Simulation summary

With HSE06, we obtain for CoZn (space group Pm-3m) (remark: doubtful) a magnetic moment of 0.92 μB per atom. Calculations on Ga2S2Te (space group Cc) with r²SCAN+D3(BJ) yield an average volume per atom of 25.3 Å^3/atom. Experimentally, CaCrO4 (I41/amd) at ambient pressure has a volume of 13.89 Å³/atom (diffraction). With PET-OMAD-S (machine-learned potential), we obtain for CaCrO4 (space group I41/amd) (at 2.5 GPa) an average volume per atom of 13.1 Å^3/atom. With rVV10, we obtain for Ti2SSeTe2 (space group P3m1) a lowest zone-center optical phonon frequency (negative if imaginary) of 20.35 cm⁻¹. With r²SCAN, we obtain for Y5ScWO12 (space group P1) a heat of formation of -3.62 eV/atom. With LDA, we obtain for Ti3InN (space group Pm-3m) (+4.5% [001] uniaxial strain) a lowest zone-center optical phonon frequency (negative if imaginary) of 164.9 cm⁻¹. Calculations on MgLa2HfO6 (space group R3) with r²SCAN (remark: doubtful) yield a conduction-band effective mass of 2.55 m_e. Measurements on unstrained TaNO (P21/c) find a band gap of 2.4 eV (powder, diffuse reflectance). Calculations on TaNO (space group I41md) (-1.5% biaxial strain in the (001) plane) with LC-ωPBE yield a theoretical band gap of 7.88 eV. With PBEsol, we obtain for In2Al2P3Sb (space group R3m) a theoretical smallest direct gap of 0.396 eV. When SiO2 (quartz, P3121) at ambient pressure is measured, the shear modulus is 45 GPa (isotropic polycrystalline average) and the Young's modulus is 76 GPa (single crystal, whisker, along whisker axis). When SiO2 (quartz, trigonal, P3121) at ambient pressure is measured, the C13 is 11.91 GPa (single crystal, 298 K). When SiO2 (α quartz, P3121) at ambient pressure is measured, the C12 is 7 GPa (single crystal). When SiO2 (α-quartz, P3121) at ambient pressure is measured, the C11 is 86.8 GPa (single crystal, 293 K, ultrasonic). Calculations on low quartz (SiO2) (at 4.5 GPa) with PBEsol yield an isotropic shear modulus μ (Hill approximation) of 41.38 GPa, an E_VRH of 99.57 GPa, a single-crystal elastic constant C11 of 91.13 GPa, a single-crystal elastic constant C12 of 31.32 GPa and a single-crystal elastic constant C13 of 31.31 GPa. With PBEsol, we obtain for NbTiMo4 (space group P3m1) a bulk modulus K of 234 GPa. Calculations on Sn2PbSiO8 (space group C2/m) (lattice fixed to that of Sn2GeSiO8) with LDA yield a theoretical smallest direct gap of 1.542 eV. With BLYP, we obtain for SrAg2Se2 (space group P-3m1) a heat of formation of -0.94 eV/atom. Calculations on Cs2Al2As2S (space group C2/m) with PBEsol0 yield a theoretical band gap of 2.96 eV. Calculations on ordered MgS0.5Te0.5 (space group I-42d) (at 1 GPa) with HSE06 yield a theoretical band gap of 3.45 eV. With r²SCAN, we obtain for CuScGeS4 (space group I-4) a theoretical smallest direct gap of 1.810 eV. With r²SCAN, we obtain for In2Al2AsSb3 (space group Pmm2) (remark: without LO-TO splitting) a highest-frequency Γ mode without LO–TO splitting of 329 cm⁻¹. When BiNbO4 (Pnna) is measured, the optical gap is 3.08 eV (at an unstated temperature, by diffuse reflectance, on a polycrystal). With MGGAC, we obtain for BiNbO4 (space group Cmc21) (+2.25% uniaxial strain along [010]) a theoretical band gap of 2.81 eV. With PBEsol, we obtain for Sc2S (space group P4/nmm) (+0.75% biaxial strain parallel to (100)) an average volume per atom of 20.2 Å^3/atom. Calculations on AgAsSnS4 (space group Imma) with PET-OMAD-S (machine-learned potential) yield a lowest zone-center optical phonon frequency (negative if imaginary) of 25.68 cm⁻¹. With PBEsol, we obtain for SrV2O6 (space group C2/m) (remark: doubtful) a conduction-band effective mass of 5.25 m_e. With LDA, we obtain for O1-NiO2 (space group P-3m1) (+4.5% shear strain between [11-20] and [0001]) (remark: doubtful: it relaxed to a cell whose proportions differ from the given one's by over 8%) an E(ε) − E(0) of 0.843 meV per atom and a τ of 0.606 GPa. With r²SCAN, we obtain for Mg2Pd3Sb (space group C2/m) an average volume per atom of 16.6 Å^3/atom. Calculations on BaCaSe2 (space group P63/mmc) with HSE06 (remark: without LO-TO splitting) yield a highest-frequency Γ mode without LO–TO splitting of 243 cm⁻¹.